First-principles data

NiSeCl [Pmmn] by r2SCAN+rVV10 → V/N 19.2 A^3/atom
tetragonal Rb2VF6 [I4/mmm, no. 139] by GGA-PBE → V/N 18.8 A^3/atom
Sm2MnMoO6 [P21/c] by r2SCAN+U → V/N 12.6 A^3/atom
monoclinic Li3NbO4 [P21/m, no. 11] by r²SCAN → V/N 11.7 A^3/atom [experiment: Li3NbO4 (C2/m): volume = 9.39 Å³/atom (20 K, diffraction)]
trigonal Cs3Mo2Br9 [P-3m1, no. 164] by r2SCAN+U → V/N 34.7 A^3/atom [experiment: Cs3Mo2Br9 (P63/mmc): volume = 33.06 Å³/atom (diffraction)]
monoclinic CsCrCl3 [C2/c, no. 15] by r²SCAN → V/N 28.5 A^3/atom [experiment: CsCrCl3 (P63mc): volume = 28.38 Å³/atom (diffraction)]
cubic CsPbF3 [Pm-3m, no. 221] by PBE0 → V/N 23.1 A^3/atom [experiment: volume = 22.12 Å³/atom (diffraction)]
CuMnO2 [C2/m] by r²SCAN → V/N 11.4 A^3/atom [experiment: volume = 11.38 Å³/atom (diffraction)]
orthorhombic HfP2S6 [Fdd2, no. 43] by r²SCAN → V/N 27.7 A^3/atom
tetragonal YZrS2 [P4/mmm, no. 123] by r²SCAN → V/N 19.4 A^3/atom
orthorhombic NiGa3 [Cmmm, no. 65] by r²SCAN → V/N 15.7 A^3/atom
anti-ReO3 Cu3N by r2SCANh → V/N 13.6 A^3/atom [experiment: volume = 13.87 Å³/atom (diffraction)]
orthorhombic NaTaWO6 [Ima2, no. 46] by r²SCAN → V/N 15.5 A^3/atom
orthorhombic InAl2P3 [Cmc21, no. 36] by HSEsol → V/N 21.7 A^3/atom
orthorhombic Na2CaCl4 [Imma, no. 74] by r²SCAN → V/N 27.3 A^3/atom
CuZn2GaTe4 [I-42m] by r²SCAN → V/N 27.9 A^3/atom